Simulation summary

calcium zinc telluride Ca2ZnTe3 (space group Immm, no. 71) / DFT-PBEsol (remark: doubtful) / average high-frequency dielectric constant: 10.13 / orientationally averaged refractive index in the long-wavelength limit: 3.183
niobium carbide NbC (space group P-6m2, no. 187), [0001] axis strained uniaxially by -1.6% / PBEsol+DMFT / largest long-lived d-shell local moment in the paramagnetic state: 0.120 μ_B / max. d-shell μ_inst: 1.657 μ_B / quasiparticle mass renormalization: 1.077
H3CdSI3 (space group P1, no. 1) / DFT (LDA) (remark: doubtful) / reciprocal of the direction-averaged inverse hole effective mass: 0.959 m₀
SrTiO3 (space group I4/m) / DFT-PBEsol / electron effective mass: 1.83 m₀; vs expt.: SrTiO3 (Pm-3m): electron mass = 1.8 mₑ (roughly, a density-of-states mass, at light doping, below 9 K, from the electronic specific heat, on Nb-doped single crystals)
iron silicide Fe2Si (space group P-3m1, no. 164), [0001] axis strained uniaxially by -0.8% / PBEsol+DMFT / largest long-lived d-shell local moment in the paramagnetic state: 2.296 μ_B / max. d-shell μ_inst: 2.569 μ_B
Nb3Ni2AgAl15 intermetallic (space group Cm, no. 8) / GAM / DOS within ~0.4 eV of E_F: 0.441 states/eV per atom
HAlSO5 (space group C2/c, no. 15) / DFT (r2SCAN) / average volume per atom: 9.5 A^3/atom
NbW3Se6Te2 (space group P-6m2, no. 187), [1-100] axis strained uniaxially by +1.6% / r2SCAN+rVV10 / DOS within ~0.4 eV of E_F: 0.248 states/eV per atom
CaYLi2Sn2 intermetallic (space group P-3m1, no. 164) / DFT-PBEsol / average volume per atom: 23.5 A^3/atom
HfInS2 (space group R-3m) / DFT (r2SCAN) / theoretical energy band gap: 0.00 eV
barium platinum silicide BaPtSi (space group P2_13, no. 198) / DFT-PBEsol / average volume per atom: 24.1 A^3/atom
tetragonal YSi2, (110)-plane biaxial strain: -0.5% / vdW-DF3-opt2 / average volume per atom: 18.9 A^3/atom; vs expt.: unstrained YSi2 (P6/mmm): volume = 17.71 Å³/atom (diffraction)
Cs2MnF5 (space group P4/mmm), +1.5% biaxial strain in the (001) plane / DFT (LDA) (remark: not the ground state) / magnetic moment: 0.50 μB/atom
C6H4S4 (space group P2_1/c, no. 14), 3 GPa / PET-MAD-S 1.6+D3(BJ) (machine-learned potential) / average volume per atom: 11.5 A^3/atom; vs expt.: C6H4S4 (P21/c) at ambient pressure: volume = 13.96 Å³/atom (150 K, diffraction)
BaFeCoP2 (space group F222) / BEEF-vdW (remark: doubtful: it includes the strain energy of another functional's geometry) / E_form: -0.82 eV per atom
Nb6MoPd intermetallic (space group Cmmm, no. 65), 12 GPa / rVV10 / DOS within ~0.2 eV of E_F: 0.777 states/eV per atom